Computed values

* wolframite-type magnesium tungstate, P_O (next to 1 W), substitution level 1/16: HSE calculated largest spacing between adjacent energy levels near the Fermi level 1.891 eV, calculated occupied-unoccupied gap 1.891 eV, net spin magnetization integrated over the cell 1 μB; vs expt.: MgWO4 (P2/c): optical gap 4.17 eV (at an unstated temperature, by ultraviolet–visible spectroscopy, on a sample made by solid-state reaction)
* In5P3As2 (space group C2), (100) surface, 9.4 Å film: optB88-vdW calculated minimum vertical band gap 0.991 eV; vs expt.: In5P3As2 (alloy, F-43m): band gap 0.93 eV (film, 4 K, photoluminescence)
* La2BiO2 (space group I4/mmm, tetragonal), B_O, B doping level: 25%: HSE12s DOS within ~0.4 eV of EF 0.206 states/eV per atom
* Sr2Ti2As2OF2 (space group I4/mmm), (100) surface, 4.0 Å film: HSE calculated bandgap 0.75 eV
* zinc-blende magnesium selenide (space group F-43m, cubic), Sn_Mg, substitution level 1/27: GGA-PBEsol calculated occupied-unoccupied gap 0.972 eV
* SrPtAs(11-20) (space group P-6m2, hexagonal), thickness t = 10.6 Å: GGA-PBEsol DOS within ~0.2 eV of EF 0.466 states/eV per atom
* Ga3AlN2As2 (space group Cm, monoclinic), neutral As_Ga (site 2 of 3), 32-atom supercell, referenced to the pure elements: GGA-PBEsol formation energy 1.71 eV
* Y6BSe3S2(0 1 0) (space group C2/m, monoclinic), thickness t = 17.6 Å: HISS calculated bandgap 0.00 eV
* IrB (iridium monoboride) (space group P4/nmm, tetragonal), (1 0 0) face, thickness t = 8.5 Å: HSE (remark: doubtful) DOS within ~0.2 eV of EF 0.344 states/eV per atom
* inverse Heusler Mn2FeGa(1 1 0) (space group F-43m, cubic), thickness t = 4.0 Å: BEEF-vdW vacuum work function 4.64 eV
* Sn3Ge4 (space group C2/m, monoclinic): r2SCAN+SOC calculated bandgap 0.00 eV
* Zr2PdH2, thin film exposing the (100) face, thickness ≈ 8 Å: HSE DOS within ~0.2 eV of EF 0.599 states/eV per atom
* TiMoVO6(1 0 0) (space group P42nm, tetragonal), thickness t = 7.0 Å: r²SCAN conduction band minimum below the vacuum level 5.63 eV
* LaCo2SiP(1 0 0) (space group I4mm, tetragonal), thickness t = 5.9 Å: GGA-PBEsol mean nearest-neighbour distance 2.332 Å, film thickness t from the outermost nuclear positions 4.323 Å, min. internuclear distance 2.096 Å
* MnRuNiAl (space group F-43m), neutral Ni vacancy, 32-atom cell, from the pure elements: GGA-PBEsol formation energy 1.97 eV
* AgSn2 (space group I4/mmm, tetragonal), Pb_Sn, substitution level 1/18: AM05 DOS within ~0.4 eV of EF 0.390 states/eV per atom
* Zr5VRu4 (space group P4/mmm, tetragonal): HSE (remark: not the ground state; doubtful) DOS within ~0.2 eV of EF 0.477 states/eV per atom
* B4P2AsSb (space group R3m), (11-20) surface, 6.7 Å film: vdW-DF2 ionization potential (IP) 5.52 eV
* Ag6Al, thin film exposing the (101) face, film thickness ~9 Å, {771}-oriented with respect to the parent cubic axes, Au in place of the outermost Ag: r²SCAN (remark: doubtful) DOS within ~0.2 eV of EF 0.288 states/eV per atom
* Ga2Al3P5(1 0 0) (space group C2, monoclinic), thickness t = 4.3 Å: GW (G₀W₀@r2SCAN) calculated minimum vertical band gap 2.513 eV
* MgHfSb(0 0 1) (space group P4/nmm, tetragonal), thickness t = 14.7 Å: HSE vacuum work function 3.90 eV
* PtTa2S6 (space group C2/m): r2SCAN+D3(BJ) a 11.88 Å, unit-cell parameter b 3.273 Å, unit-cell edge length c 9.945 Å, mass density 7.149 g/cm3, mean nearest-neighbour distance 2.397 Å, mean Pt–neighbor distance (4 nearest neighbors) 2.333 Å
* MoRh3Al2 (space group P4/mmm), (110) surface, 8.1 Å film: WC DOS within ~0.2 eV of EF 0.644 states/eV per atom
* CeRu2P2(1 0 0) (space group I4/mmm, tetragonal), thickness t = 6.0 Å: r²SCAN mean nearest-neighbour distance 2.424 Å, film thickness t from the outermost nuclear positions 4.475 Å, min. internuclear distance 2.233 Å